{"compound": "zinc-blende NbN", "measured": "NbN (Fm-3m): volume = 10.50 Å³/atom (diffraction)", "method": "PBEsol", "atomic volume [Å³/atom]": 13.1}
{"compound": "CsCrF3", "space_group": "C2/m", "method": "PBEsol", "atomic volume [Å³/atom]": 19.4}
{"compound": "GdYPt2Sn2", "space_group": "R3m", "method": "HSE06", "maximum spin magnetic moment on a single atom [μB]": 6.992}
{"compound": "Lu2YSc3O9", "space_group": "P3m1", "system": "-3% biaxial strain in the (0001) plane", "method": "r2SCAN", "direction-averaged hole mass m_h (harmonic mean) [m_e]": 0.985, "strain energy [meV per atom]": 22.90, "mean in-plane normal stress in the tension-positive convention [GPa]": -10.04}
{"compound": "ordered Al0.25In0.75N", "space_group": "Cm", "system": "-1.5% biaxial strain in the (010) plane", "method": "PET-OMAD-S+D3(BJ) (machine-learned potential)", "atomic volume [Å³/atom]": 13.6}
{"compound": "SrCaTiSnO6", "space_group": "Pmm2", "method": "PBE", "calculated VBM–CBM gap [eV]": 3.28}
{"compound": "V3CN2", "space_group": "C2/m", "method": "GFN1-xTB (tight binding)", "G_H [GPa]": 92.02, "VRH-averaged elastic modulus E [GPa]": 237.5, "Poisson's ratio (Hill)": 0.291, "longitudinal wave velocity of the polycrystalline aggregate [km/s]": 7.019, "S-wave velocity of the polycrystalline material [km/s]": 3.813, "Debye temperature from elastic constants [K]": 622.2}
{"compound": "Zr2Ti2NbN5", "space_group": "C2/m", "method": "PBEsol", "calculated VBM–CBM gap [eV]": 0.00}
{"compound": "Y2GeSiO7", "space_group": "Cm", "method": "revPBE", "remark": "doubtful: it includes the strain energy of another functional's geometry", "E_form [eV/atom]": -2.72}
{"compound": "Ti2N2O", "space_group": "Cmc21", "method": "r2SCAN", "min. optical phonon freq. at Γ (imag. as negative) [cm⁻¹]": 116.3}
{"compound": "GeSb2S2Te2", "space_group": "R3m", "method": "rev-vdW-DF2", "direction-averaged hole mass m_h (harmonic mean) [m_e]": 0.467}
{"compound": "Zr5CN4", "space_group": "R-3m", "system": "+1.6% biaxial strain in the (10-10) plane, other dimensions held", "method": "PET-OMat-S (machine-learned potential)", "strain energy [meV per atom]": 10.48, "mean in-plane normal stress in the tension-positive convention [GPa]": 8.215}
{"compound": "W2TiVO8", "space_group": "Cm", "method": "LDA", "calculated VBM–CBM gap [eV]": 0.00}
{"compound": "TaVSe5", "space_group": "Pm", "system": "at 3 GPa", "method": "PBE+D3(BJ)", "distance from tantalum to the furthest atom in its first coordination sphere [Å]": 2.504, "volumetric strain [%]": -11.18}
{"compound": "ordered W0.5Mo0.5Se2", "space_group": "P-6m2", "method": "LDA", "elastic stiffness coefficient c33 [GPa]": 53.50, "elastic stiffness coefficient c44 [GPa]": 21.52, "Poisson's ratio (Hill)": 0.194}
{"compound": "Eu2Sc2CAs2", "space_group": "P-6m2", "method": "r2SCAN", "maximum spin magnetic moment on a single atom [μB]": 6.459}